DFT results

compound  symmetry  case  method  volume per atom [A^3/atom]  experimental value
PdNi$_{3}$In$_{2}$  P-6m2, hexagonal  -  PBE  16.8  -
AlB7P8  Imm2  -  PBE+D3(BJ)  16.1  -
VSSe  P-6m2, hexagonal  opposite spins on successive (0001) layers  vdW-DF-cx  18.0  -
TaWC  C2/m, monoclinic  (001) biaxial strain, ε = -3.6%  PBE  12.6  -
NiB  P6$_{3}$/mmc, hexagonal  -  PET-OMat-S (machine-learned potential)  8.5  NiB (Cmcm): volume 8.02 Å³/atom (diffraction)
Ge4Si5C3  P3m1  -  PBE+D3(BJ)  16.9  -
Co2Ni2AlSi7  Fmm2  -  PET-OMat-S (machine-learned potential)  13.2  -
Zr$_{2}$W$_{3}$N$_{5}$  R-3m, rhombohedral  -  PBEsol  10.7  -
InScPCl  P4mm  -  rev-vdW-DF2  26.5  -
Ga$_{2}$SeS  P6$_{3}$mc, hexagonal  -1% strain applied along the [1-100] axis  PBEsol+D3  22.3  -
Ga$_{8}$N$_{7}$As  F-43m, cubic  -  PBE  13.1  -
Fe$_{3}$Co$_{3}$Cd$_{2}$C$_{2}$  P4mm, tetragonal  -  PBEsol  11.0  -
Fe$_{7}$Co$_{4}$Ni$_{3}$  Pm, monoclinic  -  EAM (force field)  11.4  -
Sn2S2SeTe  P3m1  +1% biaxial strain in the (0001) plane  PBE+D3(BJ)  25.3  -
Pb5CdS6  C2/m  -  SevenNet-0 (machine-learned potential)  26.1  -
LaYO$_{3}$  P-3m1, trigonal  (0001) biaxial strain, ε = +2.4%  LDA  14.4  -
CaPt$_{5}$  P6/mmm, hexagonal  -  PBEsol  17.8  -
Ge$_{4}$Si  I-4m2, tetragonal  -  GFN1-xTB (tight binding)  23.9  -
Ba2O6RuSn  Fm-3m  -  r2SCAN  13.6  -
CdZnS$_{2}$  P-4m2, tetragonal  -1% strain applied along the [110] axis  Stillinger-Weber (force field)  22.1  -
Ca$_{3}$NbCAs$_{2}$  P-6m2, hexagonal  -  PBEsol  22.4  -
CoNi$_{6}$Cu  P4/mmm, tetragonal  -1.6% strain applied along the [001] axis  EAM (force field)  11.0  -
Cd3Zn3S4Se2  P3m1  -1% biaxial strain in the (0001) plane  PBE  23.9  -
TiNb$_{2}$N$_{3}$  P-3m1, trigonal  -  PW91  10.4  -